{"formula": "orthorhombic Mn-Co-Pd compound MnCoPd2", "sg": "Pmmm", "case": "-1.2% biaxial strain in the (100) plane", "xc": "PET-OMat-S (machine-learned potential)", "atomic volume [Å^3/atom]": 13.8}
{"formula": "cubic rubidium cadmium fluoride", "sg": "Pm-3m", "case": "-1.5% biaxial strain in the (110) plane", "xc": "WC", "atomic volume [Å^3/atom]": 16.9}
{"formula": "cubic calcium ruthenium trioxide", "case": "on the lattice of SrRuO3", "xc": "PBEsol", "net magnetic moment μ [μB per atom]": 0.38}
{"formula": "cubic calcium tungsten oxide (CaWO3)", "sg": "Pm-3m", "xc": "PBEsol", "E_f [eV per atom]": -2.37}
{"formula": "cubic Zn4TeSe3", "sg": "P-43m", "xc": "TASK", "m_h* (harmonic average over directions) [mₑ]": 0.311}
{"formula": "β-manganese pyrovanadate", "sg": "C2/m", "case": "+1% biaxial strain in the (100) plane", "measured": "Mn2V2O7 (beta, monoclinic, C2/m): a = 6.713, b = 8.725, c = 4.969 Å (diffraction, on the paper's own axes); unstrained Mn2V2O7 (thortveitite type, C2/m): density 3.79 g/cm³ (pycnometry)", "xc": "r²SCAN", "b-axis lattice constant [angstrom]": 8.808, "lattice parameter c [angstrom]": 5.060, "ρ [g/cm^3]": 3.901, "mean nearest-neighbour distance [angstrom]": 1.799, "minimum first-shell distance around Mn [angstrom]": 2.061, "lattice strain perpendicular to the (100) planes [%]": -1.091}
{"formula": "Hf2Zr5N7", "sg": "R-3m", "xc": "SevenNet-0 (machine-learned potential)", "E_f [eV per atom]": -1.73}
{"formula": "trigonal gold aluminum telluride (AuAlTe2)", "sg": "P-3m1", "xc": "r²SCAN", "remark": "without LO-TO splitting", "highest-frequency Γ mode without LO–TO splitting [cm^-1]": 236}
{"formula": "PbAl2SnO6", "sg": "R32", "xc": "r²SCAN", "ρ [g/cm^3]": 7.415, "mean nearest-neighbour distance [angstrom]": 1.976, "lattice parameter along the a axis [angstrom]": 5.291, "lattice parameter c [angstrom]": 13.19, "mean Pb-site bond distance (CN = 3) [angstrom]": 2.398}
{"formula": "rhombohedral lanthanum yttrium aluminum oxide (LaYAl2O6)", "sg": "R32", "case": "-2% biaxial strain in the (0001) plane", "xc": "PBE", "average electron effective mass [mₑ]": 1.16}
{"formula": "monoclinic Zr2SSe3", "sg": "C2", "xc": "PBEsol", "m_h* (harmonic average over directions) [mₑ]": 2.410}
{"formula": "trigonal niobium tantalum rhenium sulfide (NbTa2ReS8)", "sg": "P3m1", "xc": "rev-vdW-DF2", "D(E) averaged from about 0.4 eV below to about 0.4 eV above E_F [states/eV per atom]": 0.629}
{"formula": "trigonal yttrium scandium aluminum nitride (YScAlN3)", "sg": "P3m1", "case": "-0.8% biaxial strain in the (10-10) plane", "xc": "PET-MAD-S 1.6 (machine-learned potential)", "atomic volume [Å^3/atom]": 11.2}
{"formula": "trigonal PbSi5C6", "sg": "P3m1", "xc": "LDA", "average electron effective mass [mₑ]": 0.43}
{"formula": "tetragonal barium titanium manganese oxide (Ba2TiMnO6)", "sg": "P4/mmm", "xc": "PBE", "remark": "not the ground state", "net magnetic moment μ [μB per atom]": 0.30}
{"formula": "cubic vanadium titanium silicide (VTiSi)", "sg": "F-43m", "xc": "r²SCAN", "remark": "doubtful: the cell is unstable against strain in DFT", "single-crystal elastic constant C11 [GPa]": 83.46, "single-crystal elastic constant C12 [GPa]": 84.40, "single-crystal elastic constant C44 [GPa]": 30.61}
{"formula": "rutile titanium dioxide", "case": "-0.8% uniaxial strain along [001]", "measured": "unstrained TiO2 (rutile, P42/mnm): highest zone-centre phonon 826 cm⁻¹ (Raman-active B2g mode)", "xc": "r²SCAN", "remark": "without LO-TO splitting", "highest-frequency Γ mode without LO–TO splitting [cm^-1]": 813}
{"formula": "trigonal HgCd5S3Te3", "sg": "P3m1", "case": "+1% biaxial strain in the (11-20) plane", "xc": "Stillinger-Weber (force field)", "atomic volume [Å^3/atom]": 29.5}
{"formula": "trigonal magnesium cadmium zinc oxide (Mg3CdZn2O6)", "sg": "P3m1", "xc": "AM05", "remark": "doubtful: it includes the strain energy of another functional's geometry", "E_f [eV per atom]": -1.94}
{"formula": "rhombohedral indium aluminum nitride (In2Al3N5)", "sg": "R-3m", "case": "+1.2% biaxial strain in the (0001) plane", "xc": "PBE", "remark": "doubtful", "average electron effective mass [mₑ]": 0.19}
{"formula": "LiH", "sg": "Fm-3m", "measured": "highest zone-centre phonon 592.4 cm⁻¹", "xc": "r²SCAN", "remark": "without LO-TO splitting", "highest-frequency Γ mode without LO–TO splitting [cm^-1]": 606}
{"formula": "Sn2Si3Ge5", "sg": "Imm2", "xc": "r²SCAN", "E_f [eV per atom]": 0.05}
{"formula": "rhombohedral Sn2Ge3Se3Te2", "sg": "R3m", "case": "+1.2% uniaxial strain along [010]", "xc": "PBEsol", "atomic volume [Å^3/atom]": 25.5}
{"formula": "monoclinic GeSiO4", "sg": "P2_1/c", "xc": "PBE+D2", "calculated minimum direct band gap [eV]": 3.187}